| Compound | Symmetry | Case | Method | Result | measured |
|---|---|---|---|---|---|
| TaFePd6 | P4/mmm | - | r2SCAN meta-GGA | formation enthalpy -0.35 eV per atom | - |
| Ag16HgZn7Si8Se32 | I-4, no. 82 | - | r²SCANh | D_calc 5.48 g/cm³; formation energy ΔE_cp relative to the most competing phases 1 meV/atom | - |
| DyAgSe2 | I41md | (100) surface | r2SCAN meta-GGA | surface formation energy 0.45 J/m2 | - |
| ScAl2B6 | P6/mmm, no. 191 | - | r2SCAN meta-GGA | shear modulus 149 GPa; Young's modulus (Y) 358 GPa | - |
| ScHf5N5 | C2/m, no. 12 | dilute Ga dopant | r2SCAN meta-GGA | heat of solution of gallium on the hafnium sublattice 2.81 eV; Hf-site substitutional solution enthalpy of Ga at solute saturation 3.88 eV; volume change per Ga atom substituting for Hf 0.8 Å^3 | - |
| MgZnSn2As4 | I-4, no. 82 | (116) surface | r2SCAN meta-GGA | surface formation energy 0.73 J/m2 | - |
| 4H-SiC | P63mc | - | HSE06 hybrid DFT | position of the strongest Raman peak above 50 cm⁻¹ (HSE06) 792 cm-1; absolute Raman efficiency of the dominant line above 50 cm⁻¹ at the HSE06 level 58.7 10⁻⁹ per cm and steradian; sum of HSE06 scattering efficiencies of all Raman peaks above 50 cm⁻¹ excluding longitudinal optical phonons 156.9 10⁻⁹ per cm and steradian; area of the most intense Raman band as a percentage of the total spectral area (HSE06) 37 %; highest Γ-point phonon frequency without LO–TO splitting (HSE06) 943 cm-1 | SiC (3-layer polytype, F-43m): highest zone-centre phonon = 795 cm⁻¹ (Raman) |
| Ni5Ir6 | P-1, no. 2 | - | r2SCAN meta-GGA | formation enthalpy 0.01 eV per atom | - |